{"formula": "ferroelectric NaNO2", "xc": "r2SCAN+D4", "cell length a [Å]": 3.463, "b [Å]": 5.378, "cell parameter along the c axis [Å]": 5.491, "measured": "a = 3.642, b = 5.375, c = 5.653 Å (diffraction, on the paper's own axes)"}
{"formula": "rock-salt SrO", "sg": "Fm-3m", "xc": "r2SCAN+D3", "cell length a [Å]": 5.139, "measured": "a = 5.16 Å (powder, X-ray diffraction)"}
{"formula": "Ni2TiSn", "sg": "Fm-3m", "xc": "HSE06+D3", "cell length a [Å]": 5.959, "measured": "a = 6.09 Å"}
{"formula": "NaCl-type NdN", "xc": "r2SCAN-L", "cell length a [Å]": 5.153, "measured": "a = 5.132 Å (powder)"}
{"formula": "K2O2", "sg": "Cmce", "xc": "hybrid DFT (HSE06)", "cell length a [Å]": 6.718, "b [Å]": 6.969, "cell parameter along the c axis [Å]": 6.473, "measured": "a = 6.736, b = 7.001, c = 6.479 Å (diffraction, on the paper's own axes)"}
{"formula": "CuAl2-type Fe2B", "xc": "PBE0", "cell length a [Å]": 5.108, "cell parameter along the c axis [Å]": 4.305, "measured": "a = 5.11 Å"}
{"formula": "B20 OsSi", "xc": "DFT (PBEsol)", "cell length a [Å]": 4.743, "measured": "a = 4.729 Å (cubic)"}
{"formula": "hexagonal La2O3", "sg": "P-3m1", "xc": "HSE06+D3", "cell length a [Å]": 3.895, "cell parameter along the c axis [Å]": 6.009, "measured": "a = 3.93, c = 6.11 Å (La2O3 type (D5_2))"}
{"formula": "Cu2SnS3", "sg": "Cc", "xc": "DFT (r2SCAN)", "cell length a [Å]": 6.642, "b [Å]": 11.502, "cell parameter along the c axis [Å]": 6.665, "lattice angle β [degrees]": 109.64, "measured": "a = 6.66, b = 11.54, c = 6.66 Å (powder, XRD, on the paper's own axes)"}
{"formula": "α-Ag3VO4", "xc": "HSE06+D3", "cell length a [Å]": 10.078, "b [Å]": 4.965, "cell parameter along the c axis [Å]": 10.144, "lattice angle β [degrees]": 115.79, "measured": "a = 10.188, b = 4.975, c = 10.201 Å (single crystal, 153 K, single-crystal X-ray diffraction, on the paper's own axes)"}
{"formula": "MnB4", "sg": "P21/c", "xc": "revPBE+D3", "cell length a [Å]": 5.363, "b [Å]": 5.318, "cell parameter along the c axis [Å]": 5.398, "lattice angle β [degrees]": 114.77, "measured": "a = 5.476, b = 5.367, c = 5.502 Å (monoclinic, Peierls-distorted, single crystal, 300 K, P21/c setting, single-crystal X-ray diffraction, on the paper's own axes)"}
{"formula": "ZnSeO3", "sg": "Pbca", "xc": "DFT-LDA", "cell length a [Å]": 6.080, "b [Å]": 11.854, "cell parameter along the c axis [Å]": 7.018, "measured": "a = 6.225, b = 11.976, c = 7.188 Å (diffraction, on the paper's own axes)"}
{"formula": "HoAu2", "sg": "I4/mmm", "xc": "rev-vdW-DF2", "cell length a [Å]": 3.694, "cell parameter along the c axis [Å]": 8.969, "measured": "a = 3.675 Å (C11 type)"}
{"formula": "CaMg2Bi2", "sg": "P-3m1", "xc": "rev-vdW-DF2", "cell length a [Å]": 4.756, "cell parameter along the c axis [Å]": 7.643, "measured": "a = 4.733, c = 7.678 Å (CaAl2Si2 type, trigonal, 300 K, neutron powder diffraction)"}
{"formula": "Ba5Ta4O15", "sg": "P-3m1", "xc": "AM05", "cell length a [Å]": 5.775, "cell parameter along the c axis [Å]": 11.813, "measured": "a = 5.789, c = 11.82 Å (298 K, powder X-ray diffraction)"}
{"formula": "delafossite CuAlO2", "sg": "R-3m", "xc": "PBE+D3", "cell length a [Å]": 2.851, "cell parameter along the c axis [Å]": 17.020, "measured": "a = 2.864, c = 16.95 Å (rhombohedral)"}